First-principles data

Task: estimate the BEEF-vdW result for rock-salt YSb (Fm-3m).
Answer: formation energy per atom -1.14 eV per atom
As measured, YSb (Fm-3m) has a formation enthalpy of -249.3 kJ/mol (powder, high-temperature direct synthesis calorimetry).

Task: estimate the LDA result for PrFe4P12 (Im-3).
Answer: formation energy per atom -0.76 eV per atom